Calculated properties

The V$_\text{O}$[0] defect in SrBaNb$_2$O$_6$ in #225 (30-atom cell, chemical potentials of the pure elements) was studied in GGA-PBE, where its formation energy equals 6.25 eV. Within HSE03, the TiWO$_5$ (100) surface in #31 (5.7 Å thick layer) is found to have a calculated smallest direct gap of 3.552 eV. AlN in F-43m was studied in HSE, where its calculated smallest direct gap equals 5.548 eV. Experimentally, AlN (F-43m) has a smallest direct gap of 5.93 eV (film, spectroscopic ellipsometry). lanarkite-type dilead molybdate was studied in SevenNet-0 (machine-learned potential), where its volume equals 18.6 Å³/atom. In experiments on Pb2MoO5 (C2/m), the volume is 17.19 Å³/atom (293 K, diffraction). the Nb$_2$CN (001) surface in #59 (12.5 Å thick layer) was studied in r²SCAN, where its work function equals 3.33 eV. Within MACE-MPA-0 (machine-learned potential), the Sr$_3$CrN$_3$ (0001) surface in #176 (5.3 Å thick layer) is found to have a surface energy of 0.47 J/m2. Within LDA, a (110)-oriented film of ZnS (zinc(II) sulfide) (approximately 10 Å thick) is found to have an ionization energy of 6.22 eV. The H$_\text{i}$[0] defect in Ge$_7$Si in #38 (32-atom host supercell) was studied in GGA-PBEsol (remark: doubtful), where its net spin moment of the cell equals 0.105 μB and its largest spin moment on one atom equals 0.011 μB. Zn substituting for Sb in rhombohedral SbI3 in R-3 (1 in 8) was studied in r²SCAN+D3(BJ), where its substitution energy equals 0.31 eV. The (110) surface of RuGe in Pm-3m (8.5 Å film) was studied in r²SCAN, where its work function equals 4.88 eV. Ga$_4$AlIn$_3$Sb$_8$ in #160 was studied in LDA, where its formation energy equals -0.09 eV/atom. Within GGA-PBEsol, the LaAlTe$_3$ (100) surface in #119 (6.6 Å thick layer) is found to have a surface energy of 0.55 J/m2. tetragonal silicon disulfide was studied in revPBE, where its calculated band gap equals 3.19 eV. Bi substituting for Ge (site 2 of 2) in Ge2Sb2Te5 in Cm (1 in 8) was studied in PET-OMat-S (machine-learned potential), where its substitution energy equals -0.15 eV. A two-dimensional structure of 4Hb-tantalum diselenide in #194 (N = 3 layers) was studied in r²SCAN, where its density of states within about 0.2 eV of the Fermi level equals 0.551 states/eV per atom. the LuZr (010) surface in #8 (4.9 Å thick layer) was studied in GGA-PBEsol, where its mean distance to the nearest neighbour equals 3.032 Å, its distance between the film's outermost nuclei equals 3.693 Å and its shortest distance between two atoms equals 2.896 Å. Within PET-OMAD-S (machine-learned potential), the hexagonal niobium disilicide (0001) surface (11.0 Å thick layer) is found to have a surface energy of 2.13 J/m2. Cs4BiNbBr4Cl8 in C2/m was studied in GGA-PBE, where its volume equals 39.0 Å³/atom. Ge$_4$S$_2$TeSe in #7 was studied in LDA, where its mean electron effective mass equals 0.32 m_e. Within LDA, Ti$_3$IrSi$_4$ in #26 is found to have a density of states within about 0.4 eV of the Fermi level of 0.578 states/eV per atom. Within LDA, InAlPAs in #160 is found to have a lattice constant a of 4.052 Å and a lattice constant c of 19.77 Å. Within GGA-PBEsol, Si$_3$C$_2$Ge in #156 is found to have a lowest optical phonon at the zone centre (negative if imaginary) of 85.72 cm⁻¹. Within r²SCAN, the (100) surface of HfNbNO3 in P21 (9.9 Å film) is found to have a surface energy of 1.48 J/m2. Within MACE-MPA-0 (machine-learned potential), the P$_\text{S}$ defect (site 2 of 8) in Ta$_2$WMoS$_8$ in #1 (1 out of 16) (remark: doubtful: it includes the strain energy of another functional's geometry) is found to have a substitution energy of 1.52 eV. the B1 lead sulphide (110) surface (8.5 Å thick layer) was studied in HSE, where its calculated smallest direct gap equals 2.135 eV. When bulk PbS (rocksalt, Fm-3m) is measured, the smallest direct gap is 0.41 eV (300 K, direct). Within GGA-PBEsol, the Ga$_\text{Al}$[0] defect in GaAl$_3$N$_4$ in #215 (32-atom host supercell) is found to have a calculated widest gap near the Fermi level of 3.260 eV and a calculated gap between filled and empty levels of 3.260 eV. Measurements on GaAl3N4 (alloy, P63mc) find a band gap of 5.2 eV (film, doped, 295 K, photoluminescence). the PdAu (100) surface in #129 (8.6 Å thick layer) was studied in r²SCAN, where its work function equals 4.99 eV. Within r²SCAN+D3(BJ), a two-dimensional structure of P-gold monobromide (N = 3 layers) (remark: doubtful) is found to have a mean electron effective mass of 0.70 m_e. The (10$\bar{1}$0) facet of lonsdaleite (carbon) in #194 (H-terminated 13.1 Å slab) was studied in GGA-PBE, where its surface energy relative to the bulk and H2 molecules equals -0.734 J/m². Within GGA-PBE, the RuGeO$_4$ (010) surface in #65 (9.5 Å thick layer) (remark: doubtful: it includes the strain energy of another functional's geometry) is found to have a surface energy of 1.31 J/m2. Within rev-vdW-DF2, a two-dimensional structure of Sn$_2$CuO$_3$ in #129 (thickness 1 layer) is found to have a mean distance to the nearest neighbour of 2.150 Å, a height between the outermost atoms of 11.31 Å and a lattice constant a of 3.824 Å. The C$_\text{i}$[0] defect in tetragonal molybdenum digermanide (Ge-rich limit, 27-atom supercell) was studied in r²SCAN (remark: doubtful: it includes the strain energy of another functional's geometry), where its formation energy equals 3.48 eV.